Computed values

When rhombohedral SrNi₂Si (R3̄m, No. 166) is calculated with r2SCAN, the logarithmic mean energy of the phonons that couple in r2SCAN is 18.8 meV and the product of λ and the phonons' mean square energy in r2SCAN is 159 meV². When tetragonal MgHf₂ZrN₄ (P4/mmm, No. 123) is calculated with r2SCAN, the least plasma energy over polarisations is 6.57 eV, the ratio of the second-greatest to the greatest of the three principal plasma energies is 1, the share of sunlight that a flat surface absorbs is 33 %, the transmittance of daylight through a film 10 nm thick is 72 %, the plasmonic quality −ε1/ε2 at 633 nm is 1.08 and the reflectance at 633 nm is 54 %. We ran phonons alone in r²SCAN, at 300 K on orthorhombic scandium monocarbide (ScC) (Pmmn, No. 59) and found that its mean free path of electrons at 300 K in r2SCAN is 3.0 nm. We ran PBEsol on rhombohedral In₁₁S₁₆ (R3̄m, No. 166) and found that its energy of formation is -0.56 eV per atom. When a (101̄3)-oriented trigonal Lu₅Zr₂TiN₈ surface (P3̄m1, No. 164) is calculated with r2SCAN, the surface energy is 1.73 J/m². We ran r2SCAN on orthorhombic barium nickelate (BaNiO₃) (Pnma, No. 62) (temperature: 300) and found that its lattice thermal conductivity in its best direction at 300 K by the Boltzmann equation in r2SCAN is 40.28 W/(m K), its mean lattice thermal conductivity with one isotope of each element at 300 K by the Boltzmann equation in r2SCAN is 16.96 W/(m K), its share of the heat-carrying phonons' scattering that is by four-phonon collisions at 300 K by the Boltzmann equation in r2SCAN is 10.7 %, its free path beyond which half of the heat is carried at 300 K by the Boltzmann equation in r2SCAN is 20.3 nm, its lattice thermal conductivity along a at 300 K by the Boltzmann equation in r2SCAN is 40.28 W/(m K) and its lattice thermal conductivity along b at 300 K by the Boltzmann equation in r2SCAN is 3.22 W/(m K). We ran HSEsol on Sn2Ta2O7 (Fd-3m) and found that its net moment is 0.00 μB per atom. We ran r2SCAN on monoclinic FePtSb₅As (C2/m, No. 12) and found that its density is 8.21 g/cm³, its energy above competing phases is 39 meV/atom, its cohesive energy is 3.44 eV/atom and its states at Fermi level is 0.01 per eV per atom. We ran phonons at Γ and the response to a field (r²SCAN+rVV10) on Ba3SnS (Pnma) (temperature: 600, bands: hse06, carriers: holes, doping: 19) and found that its static permittivity, as AMSET was given it is 20.3 and its polar phonon's effective energy is 14 meV. When a (001)-oriented tetragonal YAlO surface (P4/nmm, No. 129) is calculated with r2SCAN, the surface energy is 1.01 J/m². When trigonal RbKBaCu (P3̄m1, No. 164) (spin-orbit: if heavy) is calculated with anisotropic Eliashberg theory in r²SCAN, the superconducting temperature by anisotropic Eliashberg theory in r2SCAN, with any correction for spin-orbit coupling is 0.0 K. When trigonal YAlTeO₆ (P312, No. 149) is calculated with r2SCAN, the volume is 11.9 Å³ per atom. Measurements on NbON (P21/c) find a band gap of 2.1 eV (film). When orthorhombic niobium oxynitride (NbON) (Pca2₁, No. 29) is calculated with HSE06, the theoretical band gap is 2.32 eV. In the lab, AlH3 (Pnnm) shows a volume of 9.52 Å³/atom (293 K, diffraction). When alpha-alane (aluminum hydride) is calculated with r2SCAN, the volume is 8.3 Å³ per atom. We ran r2SCAN on tetragonal Ho₂Cu₂In (P4/mbm, No. 127) (remark: 4f moments left out) and found that its net moment is 0.00 μB per atom. When a (201̄)-oriented monoclinic Al₃Te₅ surface (P2₁/c, No. 14) is calculated with r2SCAN, the surface energy is 0.31 J/m².